Calculated properties

At the hybrid DFT (HSE06) level, Mg₅ZnN₄ (Pmmn, #59) shows a lattice thermal conductivity κa at 300 K (Boltzmann transport, HSE06 hybrid functional) of 7.99 W/(m K), a BTE-calculated LTC along the b axis at 300 K using HSE06 of 5.28 W/(m K), a κL along c at 300 K (HSE06, phonon BTE) of 7.49 W/(m K), a phonon MFP at 50% of cumulative κL at 300 K from the HSE06 Boltzmann transport equation of 34.6 nm, an average lattice thermal conductivity without isotope scattering at 300 K from the Boltzmann transport equation using HSE06 of 7.05 W/(m K) and a 4ph share of the total scattering rate of heat-carrying phonons at 300 K (HSE06 phonon BTE) of 8.0 %.
At the hybrid DFT (HSE06) level, YInSe3 (R3m) shows a calculated VBM–CBM gap of 1.48 eV.
According to a learned potential, in random cells that it relaxed and DFT didn't, stannite Cu₂ZnGeS₄ (pair: Cu Zn) has a MLFF-predicted energy of ordering for MLFF-relaxed structures not relaxed in DFT of 16 meV/atom.
At the r2SCAN+U level, PbNi₂V₂O₈ (I4₁cd, #110) shows a bulk modulus K of 95 GPa.
At the r2SCAN+U with the gap of HSE06, with independent particles level, monoclinic KGdW₂O₈ shows an imaginary part of the film's refractive index at 248 nm of 0.00 and a 248 nm refractive index (RI) of the film of 2.63.
According to DFT (r2SCAN), CsCl-type MgRh (Pm-3m) has a bulk modulus K of 129 GPa.
At the r2SCAN+U+rVV10 level, double perovskite Sr₂CuTeO₆ shows a bulk modulus K of 140 GPa.
At the an optimally tuned hybrid (PBE-based) level, CuBeGaSe₃ (Cm, #8) shows a tuned fraction of short-range exact exchange of 26.1 % and a second central moment of the Wannier function used in the tuning procedure of 4.84 Å².
According to DFT (r2SCAN), Ti₂CN (R3̄m, #166) has a G of 208 GPa and an E of 501 GPa. In experiments on Ti2CN (alloy, Fm-3m), the Young's modulus is 430 GPa (sound velocity).
At the DFT (r2SCAN) level, the (211) surface of zinc-blende MgSe (F-43m) shows an E_surf of 0.71 J m-2.
At the DFT (r2SCAN) level, the Li₃Mg₄Ni(210) surface (P4/mmm, #123) (without spin polarization) shows an E_surf of 0.78 J m-2.
According to strained cells' stresses (r2SCAN), In4Sb2Se9 (P-3c1) has a longitudinal modulus M passed to AMSET of 88 GPa.
According to DFT (r2SCAN), Mn₂Pt₅Ga (Pbam, #55) (remark: the magnetic order is undecided) has a net magnetic moment μ of 0.00 μB per atom.
According to DFT (r2SCAN), Sc₂In₂S (R3̄m, #166) has a ΔHf of -1.03 eV per atom.
According to DFT (r2SCAN), the (10-10) surface of Rh6Sn4B (P63/mmc) has an E_surf of 1.39 J m-2.
According to DFT (r2SCAN), the (10-10) surface of AuSb (P63/mmc) has an electron work function of 4.44 eV.
At the r2SCAN+U level, Ga₂VO₄ (P4₁22, #91) shows a density ρ of 5.79 g cm⁻³ and an energy relative to competing phases of 35 meV/atom.
At the Boltzmann equation in the hybrid HSE06, with Pb's mass set to 87.6 level, PbHf(BO₃)₂ (R3̄, #148) (temperature: 300, mass of: Pb, mass: 87.6) shows a coherence fraction κC/κL at 300 K (HSE06 phonon BTE, one element's mass changed) of 13.86 %, a proportion of heat-carrying phonon scattering due to 4-phonon interactions at 300 K (Peierls-Boltzmann equation, HSE06 hybrid functional, one element assigned a different mass) of 18.3 %, a κL-weighted median phonon MFP at 300 K (HSE06 BTE, one element's atomic mass modified) of 6.9 nm, a κL along a at 300 K (HSE06 BTE, one element's mass changed) of 2.80 W/(m K), a lattice thermal conductivity along the b axis at 300 K from the Boltzmann transport equation in HSE06 with the atomic mass of one element changed of 2.80 W/(m K) and a lattice thermal conductivity along the c axis at 300 K (BTE, HSE06) with the atomic mass of one element altered of 1.73 W/(m K).
According to r2SCAN+rVV10, the (100) surface of MgCd2Te3 (Imm2) has an ionization energy of 5.82 eV.
At the DFT (r2SCAN) level, NpBi₃ (I4/mmm, #139) shows a calculated VBM–CBM gap of 0.00 eV.
According to DFT (r2SCAN), Mg2PN3 (Cmc21) has a bulk modulus K of 162 GPa.
At the G0W0@r2SCAN, with spin-orbit coupling where it matters, at 300 K level, CaSnN₂ (Pna2₁, #33) shows a m*_DOS (electrons, G0W0) of 0.25 m_e.
At the r2SCAN, intrinsic part, bands filled at 300 K level, PdSbAs (P2₁3, #198) shows a spin Hall conductivity (r2SCAN) of 54 ħ/e S/cm and a SHC for spin along the spin-current direction (r2SCAN) of 118 ħ/e S/cm.
According to DFT (r2SCAN), SnSiTe₃ (P2₁/c, #14) has a G of 6 GPa and an E of 15 GPa.